Ba3WInP4 (P21/c) by DFT-r2SCAN => crystal density 5.11 g/cm3, decomposition energy (negative if stable) 66 meV atom⁻¹, cohesive energy per atom 4.26 eV/atom, total density of states (TDOS) at E_F 0.08 per eV per atom
Ir3BSb (P-1) by r2SCAN+rVV10 => volume 15.6 Å³/atom
TaReOsAl (F4̄3m) by DFT-r2SCAN => elastic shear modulus 126 GPa, Young modulus 328 GPa
Ga₅C (Aem2) by DFT-r2SCAN => ΔE_f 0.03 eV/atom
AlTi2N3 (P-3m1), no spin by DFT-r2SCAN => crystal density 5.01 g/cm3, cohesive energy per atom 6.32 eV/atom, total density of states (TDOS) at E_F 0.269 per eV per atom
V₂SiSe₅ (P1̄) by r2SCAN+rVV10 => largest atomic magnetic moment 1.91 Bohr magnetons, μ_0M_s 0.00 T, absolute spin polarisation at the Fermi level 0.00 %
MgHf3Mo (P3) by DFT-r2SCAN => net magnetization 0.01 Bohr magnetons per atom
CrNb₆O₇ (R3̄) by DFT-r2SCAN => calculated energy band gap 0.00 eV
NaAgFe₂S₄ (Pc) by DFT-HSE06 => ΔE_f -0.71 eV/atom
ZrMnP₂S (I4/mmm) by r2SCAN+rVV10 => crystal density 4.92 g/cm3, decomposition energy (negative if stable) 182 meV atom⁻¹, cohesive energy per atom 4.88 eV/atom, total density of states (TDOS) at E_F 0.37 per eV per atom
CoNbF₆ (R3̄) by r2SCAN+U+rVV10 => ΔE_f -2.90 eV/atom
Ba₂Fe₃IrAs₄ (C222) by DFT-r2SCAN => crystal density 7.34 g/cm3, decomposition energy (negative if stable) 62 meV atom⁻¹, cohesive energy per atom 4.32 eV/atom, total density of states (TDOS) at E_F 0.49 per eV per atom
SeO₂ (Ama2) by r2SCAN+rVV10 => volume 13.9 Å³/atom [experiment: SeO2 (P42/mbc): volume 14.75 Å³/atom (286 K, diffraction)]
Se₂S (C2) by DFT-HSE06 => calculated minimum vertical gap between the valence and conduction bands 2.25 eV
NaFe4N4 (P-3m1) by DFT-r2SCAN => net magnetization 0.00 Bohr magnetons per atom
LiMnF₃(112̄0) slab (R3c) by r2SCAN+U => ionization energy 6.48 eV
AuGeAs (Cc), NSP calculation by r2SCAN+rVV10 => crystal density 8.96 g/cm3, cohesive energy per atom 3.76 eV/atom
Mn3NiSi (P213), (111) surface by DFT-r2SCAN => γ_surf 1.85 J/m2
Pd₂S (Pmna) by r2SCAN+rVV10 => volume 16.3 Å³/atom
LaVMn₂ (P4/nmm) by DFT-r2SCAN => ΔE_f 0.04 eV/atom
LiMgSc₅V₂N₈(0001) slab (P3m1) by DFT-PBEsol => γ_surf 0.34 J/m2
ZnGa2TiO6 (P21/c) by DFT-r2SCAN => crystal density 5.36 g/cm3, decomposition energy (negative if stable) 64 meV atom⁻¹, cohesive energy per atom 5.23 eV/atom
V₃Sn (Pm3̄n), double counting: fixed, bands: pbesol, kelvin: 600 by PBEsol+DMFT at 600 K with a fixed double counting, paramagnetic => calculated paramagnetic-phase band gap from dynamical mean-field theory 0.0 eV, mass enhancement m*/m from DFT+DMFT 1.50, DMFT Sommerfeld coefficient C_el/T per formula unit 21.5 mJ/(mol K²), maximum persistent local magnetic moment along one axis in the paramagnetic state (DMFT) 0.48 Bohr magnetons, largest equal-time local moment ⟨m_z²⟩^(1/2) from dynamical mean-field theory (DMFT) 2.00 Bohr magnetons [experiment: V3Sn (Pm-3n): band gap 0 eV (a metal, no gap)]
Mg₃VN₂Se₂ (Cmcm) by r2SCAN+rVV10 (remark: the magnetic order is undecided) => largest atomic magnetic moment 0.61 Bohr magnetons, μ_0M_s 0.00 T, absolute spin polarisation at the Fermi level 0.00 %